Crystal	Symmetry	Case	Theory	Remark	Result	observed
WTi3HfC5	R3m	-	vdW-DF-C09	-	density of states within about 0.2 eV of the Fermi level 0.253 states/eV per atom	-
Fe2P2O7 (ferrous pyrophosphate)	C2/m	uniaxial strain ∥ [010]: -0.5%	HSE	-	largest spin moment on one atom 3.725 μB; energy relative to the unstrained cell 0.169 meV/atom; uniaxial stress, positive in tension -0.651 GPa	-
SbPbF7	P-1	at a pressure of 4 GPa	r2SCAN+rVV10	-	longest distance from Sb to its first shell of neighbours 1.899 Å; change in volume -7.339 %	-
SnIn2Se	Pmm2	-	HSE	doubtful: it includes the strain energy of another functional's geometry	energy relative to the I-42d order 30.50 meV/atom	-
As4Te5	P21/m	-	HSE06+D3	-	shortest distance from As to its first shell of neighbours 2.496 Å; longest distance from As to its first shell of neighbours 2.628 Å	-
ramsdellite TiO2	Pnma	+2.4% uniaxial strain along [001]	PET-OMat-S (machine-learned potential)	-	volume 12 Å³/atom	unstrained TiO2 (Pnma): volume = 11.43 Å³/atom (diffraction)
CrNiF6	R-3	-1% biaxial strain in the (0001) plane	r2SCAN0	-	theoretical band gap 3.7 eV	-
Pb3MgSe2Te2	R3m	ε_biax = -2% in the (10-10) plane	GGA-PBEsol	-	electron effective mass 0.19 m_e	-
PAt3	R-3	-	HSE06+D3(BJ)	-	formation energy -0.2 eV/atom	-
K6Fe2O5	Cm	-	SOGGA	-	largest spin moment on one atom 3.232 μB	-
Al2Cr3NbC2	P3m1	-	DFT-LDA	-	formation energy -0.3 eV/atom	-
CrRhNi2	F222	+2.4% biaxial strain in the (001) plane	GGA-PBEsol	doubtful: it relaxed to a cell whose proportions differ from the given one's by over 8%	magnetic moment 0.0 μB/atom	-
Mn5PbS6	P3m1	-	DFT-LDA	doubtful: it includes the strain energy of another functional's geometry	formation energy -0.4 eV/atom	-
C20H18	C2	ε_biax = +2.4% in the (001) plane	HLE16	-	electron effective mass 4.52 m_e	-
PtSn2HfS8	C2/m	-	r²SCAN	-	formation energy -0.8 eV/atom	-
AlIn4P4Sb	R3m	uniaxial strain ∥ [0001]: +1%	mBEEF	-	energy relative to the unstrained cell 0.865 meV/atom; uniaxial stress, positive in tension 1.134 GPa	-
infinite-layer NiYO2	-	-	r²SCAN	doubtful	formation energy -2.4 eV/atom	-
HfSeI2	R3m	-	DFT-LDA	doubtful: it relaxed to a cell whose proportions differ from the given one's by over 8%	hole mass (harmonic mean over directions) 1.035 m_e	-
IrSi4O10	P4/ncc	-	r2SCAN+rVV10	-	volume 14 Å³/atom	-
tetragonal CHN	I4mm	at a pressure of 4 GPa	M05-2X	-	theoretical band gap 10.9 eV	-
CuAgBaSb2	P4/nmm	-	GGA-PBEsol	-	formation energy -0.5 eV/atom	-
C5H4Br2OS2	C2/c	at a pressure of 4 GPa	rVV10	without LO-TO splitting	highest zone-center phonon 3143 cm-1	-
SnGeSSe	Pm	shear strain of +0.75% between the [100] and [001] directions	GW (G₀W₀@r2SCAN)	-	theoretical band gap 0.7 eV	-
GaInAg2Te4	I-42m	-	B1WC	-	volume 31 Å³/atom	-